{"compound": "AgCuAl", "space_group": "Imm2", "system": "neutral vacant Al site, 27-atom cell", "method": "DFT (LDA)", "density of states within about 0.4 eV of the Fermi level [states/eV per atom]": 0.262}
{"compound": "NiSi2", "space_group": "Fm-3m", "system": "Zn atom occupying a Ni lattice site, 25% Zn", "method": "rSCAN", "density of states within about 0.4 eV of the Fermi level [states/eV per atom]": 0.389}
{"compound": "IrO2", "space_group": "Pa-3", "system": "P substituting for O, 12.5% P", "method": "DFT-PBE", "remark": "doubtful", "density of states within about 0.4 eV of the Fermi level [states/eV per atom]": 0.470}
{"compound": "ZrTiSi4", "space_group": "F222", "method": "revTPSS", "density of states within about 0.4 eV of the Fermi level [states/eV per atom]": 0.346}
{"compound": "orthorhombic NiSi", "space_group": "Pnma", "system": "As atom occupying a Si lattice site, 25% As", "method": "r²SCAN+rVV10", "density of states within about 0.4 eV of the Fermi level [states/eV per atom]": 0.347}
{"compound": "TaSnS2", "space_group": "P63/mmc", "system": "neutral interstitial Ta, 32-atom cell", "method": "DFT-PBEsol", "density of states within about 0.4 eV of the Fermi level [states/eV per atom]": 0.277}
{"compound": "GaAlPSb", "space_group": "R3m", "system": "neutral Al-on-P antisite, 28-atom cell", "method": "DFT-PBE", "density of states within about 0.4 eV of the Fermi level [states/eV per atom]": 0.213}
{"compound": "TiTa3Mo4", "space_group": "Cmm2", "method": "DFT (r2SCAN)", "density of states within about 0.4 eV of the Fermi level [states/eV per atom]": 0.833}
{"compound": "TaTiCN", "space_group": "P4/mmm", "system": "neutral vacant Ta site, 32-atom cell", "method": "AM05", "density of states within about 0.4 eV of the Fermi level [states/eV per atom]": 0.341}
{"compound": "Hf2Ni2Al", "space_group": "P4/mbm", "method": "DFT (r2SCAN)", "density of states within about 0.4 eV of the Fermi level [states/eV per atom]": 0.574}
{"compound": "TiFe6Ge6", "space_group": "P6/mmm", "method": "DFT (LDA)", "density of states within about 0.4 eV of the Fermi level [states/eV per atom]": 1.068, "spin polarisation near the Fermi level [%]": -35.21, "largest spin moment on one atom [μB]": 1.339, "measured": "ordered moment 1.68 μB (for Fe, 2 K, powder neutron diffraction)"}
{"compound": "SiC", "space_group": "C2", "system": "neutral vacant Si site (site 2 of 3), 30-atom cell", "method": "DFT (LDA)", "density of states within about 0.4 eV of the Fermi level [states/eV per atom]": 0.134}
{"compound": "Cu3Au-type Pt3Zn", "system": "neutral Pt on the Zn site, 32-atom cell", "method": "DFT-PBEsol", "density of states within about 0.4 eV of the Fermi level [states/eV per atom]": 0.822}
{"compound": "TaMoS2Se2", "space_group": "P-6m2", "system": "Nb atom occupying a Ta lattice site, 1 in 4", "method": "DFT-PBEsol", "remark": "doubtful: the cells may differ in a second way, such as a distortion that only some of them made, so their differences needn't come from the stated change", "density of states within about 0.4 eV of the Fermi level [states/eV per atom]": 0.446}
{"compound": "fluorite-type CoSi2", "space_group": "Fm-3m", "system": "Ni substituting for Co, 1 in 8", "method": "DFT (r2SCAN)", "density of states within about 0.4 eV of the Fermi level [states/eV per atom]": 0.305}
{"compound": "Ru2RhCoAl4", "space_group": "P4/mmm", "system": "Mo atom occupying a Ru lattice site, 25% Mo", "method": "DFT-PBEsol", "density of states within about 0.4 eV of the Fermi level [states/eV per atom]": 0.602, "spin polarisation near the Fermi level [%]": -5.69, "net spin moment of the cell [μB]": 1.445, "largest spin moment on one atom [μB]": 0.604}
{"compound": "W2MoVS8", "space_group": "Pmm2", "system": "Fe atom occupying a W lattice site (site 1 of 2), 1 in 4", "method": "DFT (LDA)", "density of states within about 0.4 eV of the Fermi level [states/eV per atom]": 0.386, "spin polarisation near the Fermi level [%]": 21.84, "net spin moment of the cell [μB]": 1.323, "largest spin moment on one atom [μB]": 1.118}
{"compound": "Fe", "space_group": "I4/mmm", "system": "neutral H in an interstitial position, 32-atom cell", "method": "DFT-PBE", "density of states within about 0.4 eV of the Fermi level [states/eV per atom]": 1.249, "spin polarisation near the Fermi level [%]": 1.44, "net spin moment of the cell [μB]": 0.538, "largest spin moment on one atom [μB]": 1.709}
{"compound": "Si5C3Ge2", "space_group": "I-4m2", "system": "N substituting for C (site 1 of 2), 16.7% N", "method": "GFN1-xTB (tight binding)", "density of states within about 0.4 eV of the Fermi level [states/eV per atom]": 0.102}
{"compound": "cubic perovskite SrFeO3", "method": "DFT (r2SCAN)", "density of states within about 0.4 eV of the Fermi level [states/eV per atom]": 0.168, "spin polarisation near the Fermi level [%]": 12.74, "largest spin moment on one atom [μB]": 3.378, "measured": "ordered moment 2.7 μB (cubic perovskite, for Fe, 77 K, stoichiometric, helical order)"}
{"compound": "lautite (CuAsS)", "method": "DFT (LDA)", "density of states within about 0.4 eV of the Fermi level [states/eV per atom]": 0.111}
{"compound": "B2 RhAl", "space_group": "Pm-3m", "system": "Ni substituting for Rh, 1 in 16", "method": "DFT-PBE", "density of states within about 0.4 eV of the Fermi level [states/eV per atom]": 0.357}
{"compound": "Ta3Al5", "space_group": "Pmmm", "system": "Zr substituting for Ta (next to 10 Al and 2 Ta), under +1.2% of biaxial strain in the (010) plane, 8.33% Zr", "method": "DFT-PBE", "density of states within about 0.4 eV of the Fermi level [states/eV per atom]": 0.477}
{"compound": "NbSiC2", "space_group": "R3m", "method": "DFT (LDA)", "density of states within about 0.4 eV of the Fermi level [states/eV per atom]": 0.410}